compound	space group	system	measured	theory	remark	result
Ba2SrMgS4	P2/m	-	-	HSE06	-	formation enthalpy -1.99 eV atom⁻¹
carbon diselenide	P-3m1	-	-	MS0	-	calculated band gap Eg 0.00 eV
Co3NiIn12	Amm2	pressure: 6 GPa	-	AM05	-	near-Fermi-level density of states (DOS, window half-width ≈ 0.4 eV) 0.410 states/eV per atom
Cr2FeGaN	P4/mmm	+2.4% biaxial strain in the (001) plane	-	PBEsol+SOC	-	net magnetization 0.28 μ_B/atom
Mn2TiS4	Cm	+1.6% biaxial strain in the (001) plane, other dimensions held	-	PBEsol	-	net magnetization 0.53 μ_B/atom
Hf3C2Sb	P63/mmc	-	-	BEEF-vdW	-	near-Fermi-level density of states (DOS, window half-width ≈ 0.4 eV) 0.342 states/eV per atom
In2SnSTe2	P3m1	-	-	HSE06	doubtful: it relaxed to a cell whose proportions differ from the given one's by over 8%	V/N 29.3 Å³/atom
Pd6AgAl2	Fmmm	lattice fixed to that of Pd6CuAl2	-	HSE06	-	near-Fermi-level density of states (DOS, window half-width ≈ 0.2 eV) 0.250 states/eV per atom
MgYNi2	P63/mmc	-	-	r²SCAN	-	V/N 17.1 Å³/atom
AgGaP2Se6	P-31c	(0001) biaxial strain, ε = +1%	unstrained AgGaP2Se6 (P-31c): volume = 23.44 Å³/atom (diffraction)	HSE06+D3	-	V/N 24.4 Å³/atom
C3H5NO2	P-1	-	-	r²SCAN+D3(BJ)	-	calculated smallest valence-to-conduction band gap at the same k-point 6.064 eV
Pt2Ge3	P-3m1	-	-	LDA	-	near-Fermi-level density of states (DOS, window half-width ≈ 0.2 eV) 0.470 states/eV per atom